{"formula": "SrAg2Si2", "sg": "I4/mmm, no. 139", "observed": "volume = 20.11 Å³/atom (diffraction)", "xc": "revPBE", "volume per atom [Å³/atom]": 21.1}
{"formula": "Hf4Ti2CN5", "sg": "P-3m1", "xc": "GGA-PBEsol", "volume per atom [Å³/atom]": 10.9}
{"formula": "YScNb2O8", "sg": "P1", "case": "-1% uniaxial strain along [010]", "xc": "GGA-PBE", "longest Y bond length in the first coordination shell [Å]": 2.379, "average Poisson strain [%]": 0.260}
{"formula": "Nb2CuAl", "sg": "Pmmm, no. 47", "xc": "rev-vdW-DF2", "enthalpy of formation [eV/atom]": -0.12}
{"formula": "Ba3RhNbO7", "sg": "I4mm, no. 107", "xc": "GGA-PBEsol", "volume per atom [Å³/atom]": 14.7}
{"formula": "TiO2", "sg": "P3121", "observed": "TiO2 (P42/mnm): volume = 10.41 Å³/atom (diffraction)", "xc": "GFN1-xTB (tight binding)", "volume per atom [Å³/atom]": 17.0}
{"formula": "GeSi3O8", "sg": "C2/m", "case": "+1% biaxial strain in the (100) plane", "xc": "SevenNet-0+D3(BJ) (machine-learned potential)", "E_strained − E_unstrained [meV/atom]": 2.655, "average in-plane stress (σxx + σyy)/2 (tensile > 0) [GPa]": 5.139}
{"formula": "GaAlO3", "sg": "R3c, no. 161", "case": "uniaxial [1-100] strain of +0.5%", "observed": "GaAlO3 (alloy, R-3c): band gap = 6.45 eV (film, XPS energy-loss onset)", "xc": "HSE06", "computed VBM–CBM gap [eV]": 5.75}
{"formula": "HfMoP2", "sg": "Imm2", "case": "-3.6% uniaxial strain along [100]", "xc": "GGA-PBE", "volume per atom [Å³/atom]": 16.0}
{"formula": "magnesium germanium nitride (MgGeN2)", "sg": "P3m1, no. 156", "case": "-0.8% equibiaxial strain in (0001)", "observed": "unstrained MgGeN2 (Pna21): density = 4.41 g/cm³ (X-ray density, X-ray powder diffraction)", "xc": "GGA-PBEsol", "a [Å]": 3.183, "cell length c [Å]": 5.390, "calculated density [g cm⁻³]": 4.386, "mean NN distance [Å]": 1.869, "d_min(Mg–first shell) [Å]": 1.979, "longest Mg bond length in the first coordination shell [Å]": 2.146}
{"formula": "Fe4GeSi3", "sg": "R3", "case": "+1% biaxial strain in the (0001) plane", "xc": "GGA-PBEsol", "volume per atom [Å³/atom]": 11.3}
{"formula": "TaReS4", "case": "2D slab", "xc": "GGA-PBEsol", "ionization potential [eV]": 5.72}